Simulation summary

V2N3(10-10) slab in P-3m1, 7.2 Å film / GGA-PBEsol / work function: 3.75 eV
EuGe2-type CaSi2 in P-3m1, (11-20) surface, 15.5 Å film / r²SCAN / work function: 4.01 eV
PtNi(10-10) slab in R-3m, 3.9 Å film / GGA-PBEsol / work function: 5.33 eV
ordered Zr0.5Ti0.5Si(100) slab in Pmn21, 5.6 Å film / DFT-LDA / work function: 4.14 eV
CdCl2-type cobaltous chloride in R-3m, ultrathin sheet, 4 layers / DFT-LDA / work function: 6.39 eV
Nb2TaN3(010) slab in Amm2, 8.9 Å film / r²SCAN / work function: 4.30 eV
C54 titanium disilicide(001) slab, 8.6 Å film / GGA-PBE / work function: 3.68 eV; vs experiment: TiSi2 (Fddd): work function 3.95 eV
MnP-type iridium monosilicide(100) slab in Pnma, 8.4 Å film / GGA-PBEsol / work function: 5.07 eV; vs experiment: IrSi (Pnma): work function 5.08 eV (photoemission in UHV)
rutile vanadium(IV) oxide(100) slab in P42/mnm, 4.5 Å film / RPBE / work function: 5.22 eV; vs experiment: VO2 (P21/c): work function 4.81 eV
titanium diantimonide, slab model of the (101) surface, about 11 Å thick, with Al for the outermost Sb / GGA-PBEsol / work function: 4.08 eV
dinickel germanide(001) slab in Pnma, 10.9 Å film / DFT-LDA / work function: 4.58 eV
TiHf2C3(10-10) slab in P-3m1, 8.3 Å film / GGA-PBEsol / work function: 3.68 eV
Cu2SeBr(11-20) slab in R3m, 7.7 Å film / GGA-PBEsol / work function: 5.32 eV
AuYGe(11-20) slab in P63mc, 4.5 Å film / GGA-PBE / work function: 4.06 eV
CoLaSi(100) slab in P4/nmm, 8.0 Å film / optB86b-vdW / work function: 3.18 eV; vs experiment: CoLaSi (P4/nmm): work function 2.7 eV
VTiSi4(010) slab in Amm2, 7.0 Å film / GGA-PBE / work function: 4.50 eV
CaF2-type platinum dialuminide(111) slab, 6.8 Å film / GGA-PBE / work function: 4.13 eV
VTi2Zr2N5(010) slab in Imm2, 6.5 Å film / r²SCAN (remark: doubtful) / work function: 2.57 eV
D022 titanium trialuminide(100) slab in I4/mmm, 7.6 Å film / GGA-PBEsol / work function: 4.42 eV
TiTa(110) slab in Pm-3m, 11.6 Å film / PW91 / work function: 4.56 eV
BiPdHf(110) slab in I4mm, 11.9 Å film / GGA-PBE / work function: 3.92 eV
SnZrS4 in P2/m, ultrathin sheet, 2 layers / DFT-LDA / work function: 6.70 eV
δ′-NbN in P63/mmc, (11-20) surface, 10.4 Å film / GGA-PBE / work function: 3.87 eV; vs experiment: NbN (phase not stated): work function 3.92 eV
SnNiCu2(001) slab in Cmcm, 8.6 Å film / GGA-PBE / work function: 4.57 eV
CdCl2-type nickelous iodide, ultrathin sheet, 3 layers / rev-vdW-DF2 (remark: not the ground state) / work function: 5.26 eV
ordered InTe0.5Se0.5, slab model of the (110) surface, about 9 Å thick ({100} on the underlying cubic axes) / DFT-LDA (remark: doubtful: the k-mesh, or the interpolation on it, may be too coarse) / work function: 4.66 eV
Co2BaAs2(101) slab in I4/mmm, 3.7 Å film / GGA-PBEsol / work function: 4.27 eV
Ni4Co2Fe(11-20) slab in R-3m, 4.9 Å film / GGA-PBEsol / work function: 4.50 eV
iron monoselenide in P4/nmm, ultrathin sheet, 1 layer / DFT-LDA (remark: doubtful) / work function: 4.19 eV; vs experiment: FeSe (P4/nmm): work function 5.05 eV (on the (001) face, by laser photoemission, on a cleaved crystal)
Pd2LaSb2(100) slab in P4/nmm, 4.6 Å film / r²SCAN / work function: 4.29 eV
Nb2WMo2 in R-3m, (0001) surface, 9.2 Å film / GGA-PBE / work function: 4.00 eV
fcc titanium(111) slab, 19.0 Å film / GGA-PBEsol / work function: 4.55 eV; vs experiment: Ti (P63/mmc): work function 4.33 eV (clean surface in vacuum)